purple gold (Al2Au), +0.8% [001] uniaxial strain; PET-OMat-S (machine-learned potential); elastic strain energy: -0.042 meV/atom; tension-positive uniaxial stress: -0.115 GPa
Zr2PbCaO6 (space group Pmm2); DFT-PBE; ρ: 5.915 g/cm^3; average nearest-neighbor distance ⟨dNN⟩: 2.119 angstrom; lattice parameter a: 4.096 angstrom; cell parameter along the b axis: 8.232 angstrom; c-axis lattice parameter: 4.378 angstrom; average distance from the Ca site to its 12 nearest neighbors: 2.902 angstrom
Cu2NiSn (space group Pm), +1% uniaxial strain along [100]; DFT-PBEsol; volume: 13.3 Å³ per atom; vs experiment: unstrained Cu2NiSn (Fm-3m): volume = 13.26 Å³/atom (diffraction)
Zn5CdSTe5 (space group P3m1); DFT (r2SCAN); lattice parameter a: 4.283 angstrom; c-axis lattice parameter: 21.21 angstrom; ρ: 5.467 g/cm^3; average nearest-neighbor distance ⟨dNN⟩: 2.589 angstrom
Al3InO6 (space group R3); GW (G0W0 from PBE); calculated E_gap: 5.57 eV
ScGe2SbSe5 (space group P3m1), -2.25% biaxial strain in the (0001) plane, other dimensions held; rev-vdW-DF2; average nearest-neighbor distance ⟨dNN⟩: 2.712 angstrom; min. Sb–1NN distance: 2.746 angstrom; maximum first-shell bond length around antimony: 3.043 angstrom
AuCs (space group Pm-3m); LAK; volume: 42.2 Å³ per atom; vs experiment: volume = 38.71 Å³/atom (diffraction)
Hg3CdSTe3 (space group Pmm2); DFT-PBE; volume: 34.1 Å³ per atom
SnGe2SiO8 (space group Pmmm); DFT (r2SCAN); E_f: -1.96 eV atom⁻¹
Ti2HfSr3O9 (space group Cmmm), biaxially strained by +2% in the (001) plane; RPBE; calculated smallest valence-to-conduction band gap at the same k-point: 2.515 eV
beta-AlCo, +0.75% [001] uniaxial strain; DFT-PBEsol; electronic density of states near the Fermi level (within about 0.2 eV): 0.411 states/eV per atom; elastic strain energy: 0.483 meV/atom; tension-positive uniaxial stress: 1.728 GPa
Lu2CoGa8 (space group P4/mmm); PW91; electronic density of states near the Fermi level (within about 0.4 eV): 0.353 states/eV per atom